r²SCAN gives the (31-2) surface of Mg4ZnO5 in C2/m an E$_{surf}$ of 1.03 J/m^2.

HSE gives cubic potassium thioantimonate in I$\bar{4}$3m a computed band-gap energy of 3.36 eV.

r2SCAN+rVV10 gives orthorhombic ordered GaSn$_{0.5}$Ge$_{0.5}$Se$_3$ in Fdd2 a net magnetic moment μ of 0.00 μ_B/atom.

r²SCAN gives a (211)-oriented surface of tetragonal Fe$_3$Co intermetallic in P4/mmm an E$_{surf}$ of 2.83 J/m^2.

PBEsol+DMFT at 600 K gives trigonal strontium manganese fluoride SrMn$_2$F$_6$ in P$\bar{3}$1m a minimum of the magnetic-ion character at the VBM and at the CBM (DMFT, 0 if gapless or if the gap is set by a wide band) of 0.00 %.

HSE predicts that CePa2O7 in R-3m has a net magnetic moment μ of 0.00 μ_B/atom.

r2SCAN+U predicts that tetragonal yttrium chromate(V) in I4$_1$/a (remark: the magnetic order is undecided) has a highest magnetic moment on any atom of 0.80 μB, a spontaneous magnetization of 0.00 T and an energy gain of the FM state over the most stable alternative spin configuration of 0.0 meV per magnetic atom.

In the lab, SnS (Pnma) shows a volume of 24.31 Å³/atom (diffraction). rev-vdW-DF2 predicts that orthorhombic tin monosulfide in Pnma has an atomic volume of 24.6 Å3/atom.

GGA-PBEsol gives cubic magnesium chromite in Fd$\bar{3}$m a G-modulus of 57 GPa and a modulus of elasticity of 155 GPa.

r²SCAN gives orthorhombic magnesium manganese nitride MgMnN$_2$ in Pnma an atomic volume of 10.7 Å3/atom.

r²SCAN gives cubic ordered Hf$_{0.5}$Ti$_{0.5}$Ru (110) in Fm$\bar{3}$m an E$_{vac}$ − E$_F$ of 4.39 eV.

In the lab, Cs2SiP2 (Ibam) shows a volume of 32.66 Å³/atom (diffraction). r²SCAN gives orthorhombic Cs$_2$SiP$_2$ in Ibam an atomic volume of 33.4 Å3/atom.

GGA-PBEsol gives CrMnB3 in Cmcm a G-modulus of 203 GPa and a modulus of elasticity of 499 GPa.

diffusion Monte Carlo on cohesion (with LDA's fixed nodes) gives cubic Ca$_3$AsN in Pm$\bar{3}$m a diffusion Monte Carlo cohesive energy of 3.81 eV/atom.

a learned potential, Reuss's bound at 300 K, on a structure that the potential relaxed and DFT didn't predicts that monoclinic zirconium titanium nitride Zr$_2$TiN$_2$ in C2/m has a K$_R$ (300 K, MLIP) of 203.0 GPa.

r²SCAN predicts that the (210) surface of MnNiAs in Pnma has an E$_{surf}$ of 0.91 J/m^2.